DFT results

Calculations on rock-salt CaTe with PBE0 yield a stiffness matrix element C33 of 88.0 GPa, a stiffness matrix element C44 of 20.1 GPa and a stiffness matrix element C66 of 20.1 GPa. With PBE+D3, we obtain for Ti₃O₅(OH)₂ (space group C2/m, No. 12) a formation energy of -2.5 eV per atom. Calculations on CuFeSe₂ (space group P-42m, No. 111) with MS2 (remark: in its own antiferromagnetic order) yield a net spin moment of 0.0 μB per atom. Calculations on CsNO3 (space group P31) with BLYP yield a cell volume per atom of 20 A^3/atom. Experiment gives it a volume of 18.00 Å³/atom (diffraction). With HSE06, we obtain for Cs₂CdSn₃Se₈ (space group P2₁2₁2₁, No. 19) a calculated direct band gap of 2.35 eV. Measurements on it find a band gap of 2.16 eV (orthorhombic). Calculations on ZnTe with B3LYP yield a frequency of the highest optical mode at Γ with LO–TO splitting of 195 cm^-1 and a zone-center LO phonon frequency of 195 cm^-1. As measured, it has a zone-centre LO phonon of 206 cm⁻¹ (ZnS structure, infrared reflectivity oscillator fit). With HSE06, we obtain for B₂S₃-I a cell volume per atom of 25 A^3/atom. When B2S3 (P21/c) is measured, the volume is 20.04 Å³/atom (diffraction). Calculations on La₂Zr₂O₇ (space group Fd-3m, No. 227) with MS2 yield a shear modulus of a randomly oriented polycrystal of 88.2 GPa, an orientation-averaged Young's modulus of 225 GPa, an orientation-averaged Poisson's ratio of 0.276, a stiffness matrix element C11 of 279 GPa, a stiffness matrix element C12 of 112 GPa and a stiffness matrix element C13 of 112 GPa. In experiments on La2Zr2O7 (Fd-3m), the shear modulus is 94.2 GPa (pyrochlore, ceramic, 298 K, fully dense value, ultrasonic pulse-echo), the Young's modulus is 236.2 GPa (polycrystal, 95.5% dense, pulse-echo) and the Poisson's ratio is 0.268 (pyrochlore, 298 K, ultrasonic pulse-echo). Calculations on antifluorite Li₂Te with LAK yield an a-axis lattice constant of 6.615 Å. Measurements on it find a = 6.5 Å (fluorite, X-ray diffraction). With PBE0, we obtain for rock-salt BaSe (space group Fm-3m, No. 225) (at the r2SCAN+rVV10 geometry) a calculated direct band gap of 3.72 eV. Experimentally, BaSe (Fm-3m) has a smallest direct gap of 3.66 eV (NaCl structure, 2 K, at X). With vdW-DF2, we obtain for Ba₂B₆O₉(OH)₄ (space group P2₁, No. 4) a calculated band gap of 5.0 eV. Calculations on BiCu₃O₂(SeO₃)₂Cl francisite with r2SCAN yield a binding energy per atom relative to free atoms of 3.80 eV per atom. With r2SCAN+rVV10, we obtain for β-FeB (space group Pnma) a binding energy per atom relative to free atoms of 5.87 eV per atom. Calculations on Ba₂CoWO₆ (space group Fm-3m, No. 225) with r2SCAN+rVV10 yield an a-axis lattice constant of 8.070 Å. Measurements on it find a = 8.106 Å (cubic double perovskite, rock-salt ordered, 300 K, neutron powder diffraction). With r2SCAN+rVV10, we obtain for Heusler Ni₂TiGa a local spin moment on Ni of 0.00 μB and a local spin moment on Ti of 0.00 μB. With revTPSS, we obtain for cubic Laves phase YAl₂ a cell volume per atom of 20 A^3/atom. Calculations on CsYTe₃O₈ (space group R-3, No. 148) (r2SCAN-optimized structure) with mBJ yield a calculated direct band gap of 4.36 eV. Calculations on helvine (Be₃Mn₄Si₃O₁₂S) with r2SCAN0 yield a formation energy of -2.8 eV per atom. With optB86b-vdW, we obtain for RbCaF3 (space group Pm-3m) an a-axis lattice constant of 4.455 Å. As measured, it has a = 4.452 Å. With r2SCAN+D3, we obtain for antifluorite Mg2Sn (space group Fm-3m) a stiffness matrix element C33 of 91.7 GPa, a stiffness matrix element C44 of 41.9 GPa and a stiffness matrix element C66 of 41.9 GPa. As measured, it has a C44 of 36.6 GPa (300 K). With vdW-DF3-opt2, we obtain for SrBi₂O₆ (space group P-31m, No. 162) a formation energy of -1.5 eV per atom. Calculations on Mn2Mo3O8 (space group P63mc) with B3LYP yield a calculated band gap of 2.9 eV. With revPBE, we obtain for IrAs₃ (space group Im-3, No. 204) a formation energy of -0.4 eV per atom. Calculations on rutile NiF₂ with r2SCANh yield a compression modulus of 129 GPa. As measured, it has a bulk modulus of 120.7 GPa (adiabatic). Calculations on rutile CrO₂ (space group P4₂/mnm, No. 136) with optB86b-vdW yield an a-axis lattice constant of 4.415 Å and a c lattice constant of 2.909 Å. As measured, it has a = 4.41, c = 2.91 Å (tetragonal). With r2SCAN0, we obtain for cubic In₂O₃ a stiffness matrix element C33 of 279 GPa, a stiffness matrix element C44 of 72.8 GPa and a stiffness matrix element C66 of 72.8 GPa. Calculations on orthorhombic Cr₇C₃ with PBE+D3 yield a cell volume per atom of 9 A^3/atom. Experimentally, Cr7C3 (Pnma) has a volume of 9.63 Å³/atom (diffraction). Calculations on MgCu2-type CePt₂ with r2SCAN yield an a-axis lattice constant of 7.761 Å. Experimentally, it has a = 7.723 Å (C15 Cu2Mg type). Calculations on antifluorite Be₂C with HSE06 yield a formation energy of -0.3 eV per atom. As measured, it has a formation enthalpy of -117.2 kJ/mol (298 K). With revTPSS, we obtain for SiP₂O₇ (space group Pa-3, No. 205) (remark: without LO-TO splitting) a highest Γ-point phonon frequency of 1332 cm^-1. Measurements on SiP2O7 (Pa-3) find a highest zone-centre phonon of 1234 cm⁻¹ (cubic, polycrystal, Ag mode, Raman spectroscopy). With vdW-DF-cx, we obtain for NdAlGe (space group I4₁md, No. 109) a cell volume per atom of 22 A^3/atom. Calculations on PdCrO2 (space group R-3m) with HSE06+D3 yield a compression modulus of 204 GPa.